Compound & Symmetry & System & measured & Method & Remark & Result \\
\hline
magnesium calcium mercury oxide Mg$_{2}$CaHgO$_{4}$ & R3m & pressure: 5 GPa & - & PBE+D3(BJ) & - & volume 11 Å³ per atom \\
ScGe$_{2}$TaO$_{6}$ & Fm$\bar{3}$m & - & - & mBJ & doubtful & hole mass (harmonic mean over directions) 1.742 m_e \\
iron nitride Fe$_{2}$N$_{3}$ & P$\bar{3}$m1 & - & - & PET-OMat-S (machine-learned potential) & - & volume 8 Å³ per atom \\
Ni3Ag2CuSn2 & Pm & +1% biaxial strain in the (010) plane & - & GGA-PBEsol & - & longest distance from Cu to its first shell of neighbours 2.835 Å; strain normal to the (010) plane -0.964 % \\
ordered Mg$_{0.5}$Zn$_{0.5}$O & Cm & +1.2% [010] uniaxial strain & Mg0.5Zn0.5O (alloy, P63mc): band gap = 4.5 eV (film) & GGA-PBEsol & - & calculated smallest direct gap 1.781 eV \\
FeCoPdNi & Pmmm & - & Fe0.25Co0.25Ni0.25Pd0.25 (alloy, Fm-3m): saturation moment per atom = 1.458 μB (50 K, isothermal magnetization curve) & GGA-PBEsol & - & magnetic moment 1.4 μB per atom \\
niobium vanadium tungsten oxide NbVWO$_{8}$ & Cm & - & - & r²SCAN & - & calculated smallest direct gap 2.212 eV \\
Y$_{3}$BiO$_{4}$Se$_{2}$ & Amm2 & +1% (010) biaxial strain, out-of-plane dimension fixed & - & GGA-PBEsol & - & energy relative to the unstrained cell 1.929 meV/atom; mean in-plane stress, positive in tension 1.951 GPa \\
ordered Ga$_{0.875}$Al$_{0.125}$As & P$\bar{4}$m2 & - & - & HSE06@PBE & - & calculated smallest direct gap 1.399 eV \\
periclase (magnesium oxide) & - & - & band gap = 7.8 eV (magnesia) & HSE06@PBE & - & calculated smallest direct gap 6.516 eV \\
wurtzite AlSb & P63mc & -1.5% biaxial strain in the (0001) plane & unstrained AlSb (F-43m): volume = 28.86 Å³/atom (diffraction) & MACE-MPA-0+D3(BJ) (machine-learned potential) & - & volume 28 Å³ per atom \\
ordered Cd$_{0.5}$Zn$_{0.5}$S & P$\bar{4}$m2 & pressure: 3 GPa & - & PBE+D3 & - & hole mass (harmonic mean over directions) 0.327 m_e \\
Mn$_{2}$P$_{2}$O$_{7}$ (manganese pyrophosphate) & C2/m & C2 starting geometry & - & DFT-LDA & not the ground state & formation energy -2.2 eV per atom \\
barium lead hafnium oxide BaPbHf$_{2}$O$_{6}$ & P4/mmm & -1.6% (001) biaxial strain & - & r²SCAN & - & hole mass (harmonic mean over directions) 0.550 m_e; energy relative to the unstrained cell 9.307 meV/atom; mean in-plane stress, positive in tension -6.730 GPa \\
Pb2NI & R-3m & - & - & DFT-LDA & - & density of states within about 0.2 eV of the Fermi level 0.147 states/eV per atom \\
ZrTiN2 & R-3m & at 10 GPa & - & PBE+SOC & - & calculated band gap 0.0 eV \\